DFT results

[PBEsol] AlIn5P4As2 (P3m1), ε_biax = +2% in the (11-20) plane: volume = 26.1 Å³/atom
[r2SCAN+SOC] BiTaLi6O8 (Fmm2), -3% axial strain in the [010] direction (remark: doubtful): hole mass (harmonic mean over directions) = 2.621 m_e
[MACE-MPA-0 (machine-learned potential)] B2 TiCu (Pm-3m): volume = 14.6 Å³/atom; vs observed: TiCu (P4/mmm): volume = 14.08 Å³/atom (diffraction)
[PBEsol+DMFT] MnTiSb (P4/nmm), sheared by +2.25% between the [001] and [100] axes: largest lasting moment of a d shell in the paramagnet = 0.302 μB, largest instantaneous moment of a d shell = 1.964 μB, mass enhancement of the quasiparticles = 1.369
[RPA@r2SCAN] Li5Si (P-62m): formation energy = -0.16 eV/atom
[HSE06] InAlAg6Mg8 (I4/mmm): density of states within about 0.4 eV of the Fermi level = 0.263 states/eV per atom
[PET-OMat-S (machine-learned potential)] Zn3CuPt4 (I4/mmm): shear modulus (Hill average) = 61.27 GPa, Young's modulus (Hill average) = 164.7 GPa, elastic constant C11 = 251.5 GPa, elastic constant C12 = 133.8 GPa, elastic constant C13 = 155.4 GPa, elastic constant C33 = 200.1 GPa
[PBEsol] lanthanum gallium oxide (Imma): shear modulus (Hill average) = 71.73 GPa, Young's modulus (Hill average) = 189.8 GPa, Poisson's ratio (Hill average) = 0.323, longitudinal speed of sound in a polycrystal = 6.139 km/s, transverse speed of sound in a polycrystal = 3.139 km/s
[AM05] BiCuAu2 (P4/mmm): density of states within about 0.2 eV of the Fermi level = 0.298 states/eV per atom, mean Fermi velocity = 8.354 10⁵ m/s
[HSE12s] NiPt6Ru (P4/mmm), constrained to the RuIr6Ni lattice: computed band gap = 0.00 eV
[r²SCAN] Ni3Mn2 (R-3m), ε_biax = -3.6% in the (10-10) plane (remark: doubtful): net magnetic moment = 1.03 μB/atom
[HSE06] cubic perovskite NiTlF3, ε_biax = +1% in the (110) plane: volume = 14.1 Å³/atom